Computed values

1. tetragonal KN3 (I4/mcm): GGA-PBEsol lattice constant a 6.065 Å, lattice constant c 7.044 Å; vs experiment: a = 6.091, c = 7.056 Å (body-centred tetragonal)
2. orthorhombic LaFeO3: vdW-DF2 lattice constant a 5.770 Å, lattice constant b 8.033 Å, lattice constant c 5.663 Å; vs experiment: a = 5.556, b = 5.565, c = 7.862 Å (orthorhombic perovskite, powder, 300 K, Pbnm setting, on the paper's own axes)
3. BiPS4 (Ibca): r²SCAN lattice constant a 11.224 Å, lattice constant b 10.666 Å, lattice constant c 19.848 Å; vs experiment: a = 10.601, b = 11.112, c = 19.661 Å (diffraction, on the paper's own axes)
4. Cu4O3 (I41/amd): HSEsol lattice constant a 5.761 Å, lattice constant c 9.780 Å; vs experiment: a = 5.837, c = 9.932 Å (paramelaconite)
5. bixbyite Lu2O3: PBE0 lattice constant a 10.393 Å; vs experiment: a = 10.37 Å (cubic)
6. CsCl-type ScAg: HSE lattice constant a 3.433 Å; vs experiment: a = 3.412 Å (experimental lattice constant quoted from earlier work)
7. KB3O5 (P21/c): r²SCAN lattice constant a 9.299 Å, lattice constant b 6.649 Å, lattice constant c 21.120 Å, cell angle β 94.39 degrees
8. LuNi2B2C (I4/mmm): vdW-DF3-opt2 lattice constant a 3.451 Å, lattice constant c 10.507 Å; vs experiment: a = 3.462 Å (298 K)